BaMg3Se4 (P63/mmc, no. 194); PBEsol; computed direct gap Eg,dir 1.615 eV
NaLiS (P42/mmc, no. 131); PET-MAD-S 1.6 (machine-learned potential); average volume per atom 19.6 Å³/atom
TaNbSi2C4 (P3m1); MS-PBEl (remark: doubtful: the average over energy may be far from the value at the Fermi level itself, and can even change the other way); electronic density of states near the Fermi level (within about 0.2 eV) 0.295 states/eV per atom
Au2AlBSe4 (I-4); AM05 (remark: doubtful); harmonic mean of the directional hole effective masses 0.711 m_0
IBr (P21/c, no. 14), at a pressure of 4 GPa; LDA; average volume per atom 28.3 Å³/atom
HfSe2Cl2 (P-1, no. 2); HLE17 (remark: doubtful); harmonic mean of the directional hole effective masses 3.227 m_0
Rb3TeH (Pm-3m); r2SCAN; theoretical density 3.631 g/cm³; avg. NN distance rNN 3.035 Å; a 5.605 Å; mean distance d_avg of the 2 nearest atoms from the Rb site 2.802 Å
K2PtS2 (Cmc21, no. 36); GW (G0W0@PBE); computed direct gap Eg,dir 3.066 eV
CdZnTe2 (Pmm2, no. 25), (001)-plane biaxial strain: +2%; r2SCAN; computed direct gap Eg,dir 1.305 eV
Y4AgAl3 (I4/mmm); PBEsol (remark: without LO-TO splitting); ω_max(Γ) 266 cm⁻¹
ScAgSSe (Cm, no. 8), -3% biaxial strain in (010), no Poisson relaxation; r2SCAN; avg. NN distance rNN 2.588 Å; distance from silver to the closest atom in its first coordination shell 2.603 Å; longest Ag–X distance (X = first-shell neighbor) 2.787 Å
LaLi5F8 (I-4m2); PBEsol; heat of formation -3.21 eV per atom
Fr2AsOF5 (I4mm); r²SCAN+D3(BJ); electron band mass 0.66 m_0
BaPbSSe (R3m); PBEsol; electron band mass 0.24 m_0
LaScIn2O6 (R-3, no. 148); SevenNet-l3i5 (machine-learned potential); arithmetic mean of the Voigt and Reuss shear moduli 50.64 GPa; aggregate Young's modulus Y (VRH) 132.3 GPa; elastic stiffness c11 208.2 GPa; elastic stiffness c12 88.20 GPa; elastic stiffness c13 64.59 GPa; elastic stiffness c33 179.6 GPa
Gd2In (P63/mmc); HSE06 (remark: without LO-TO splitting); ω_max(Γ) 137 cm⁻¹
AgInRuH6 (P312, no. 149); PBEsol (remark: without LO-TO splitting); ω_max(Γ) 1817 cm⁻¹
Ge2SSe3 (Cm, no. 8); HSE06+D3(BJ); wavenumber of the lowest-lying optical phonon at the Brillouin zone centre (negative if imaginary) 66.03 cm⁻¹
InAl3N2P2 (P3m1, no. 156); MS2; heat of formation -0.48 eV per atom
In2O3 (C2/m, no. 12); PBEsol; average volume per atom 12.2 Å³/atom [observed: In2O3 (R-3c): volume = 12.61 Å³/atom (diffraction)]
ZnAl2S4 (P-42m, no. 111); HSE06; average volume per atom 20.8 Å³/atom [observed: ZnAl2S4 (Fd-3m): volume = 17.88 Å³/atom (diffraction)]
TaVRu2 (P4/mmm); r2SCAN; computed Eg 0.00 eV
Fr2SnCl4 (I4/mmm, no. 139), cell parameters taken from Fr2GeCl4; PBEsol; computed Eg 0.79 eV
Cd3PbSn2Se4Te2 (C2, no. 5); HSE06; electron band mass 0.21 m_0
AuPd (I41/amd, no. 141), cell parameters taken from PtPd; PBEsol; intrinsic resistivity at 300 K 3.5 μΩ cm [observed: unstrained AuPd (alloy, Fm-3m): resistivity = 23.53 μΩ cm (293 K, recommended value from a critical evaluation of measurements)]
Zr4Ti3VAs4 (C2/m, no. 12); PBEsol; heat of formation -1.04 eV per atom
Ti2TaNb3 (P3m1, no. 156); MACE-MPA-0 (machine-learned potential); wavenumber of the lowest-lying optical phonon at the Brillouin zone centre (negative if imaginary) 85.08 cm⁻¹
C2H2O4 (P21/c), at 4 GPa; rVV10 (remark: without LO-TO splitting); ω_max(Γ) 2694 cm⁻¹
MgHgZn2S4 (P3m1); HSE03; average volume per atom 22.1 Å³/atom
MgCd2HgTe4 (Pm); r2SCAN; harmonic mean of the directional hole effective masses 0.205 m_0
Al3P2As (I-4m2, no. 119), (001)-plane biaxial strain: +1%; GFN1-xTB (tight binding); wavenumber of the lowest-lying optical phonon at the Brillouin zone centre (negative if imaginary) 84.23 cm⁻¹
SrHfIrAl (F-43m, no. 216); PET-OMat-S (machine-learned potential); longitudinal sound speed in the polycrystalline material 3.664 km/s; S-wave velocity of the polycrystalline material 1.497 km/s; Debye temperature ΘD from the average sound velocity 187.6 K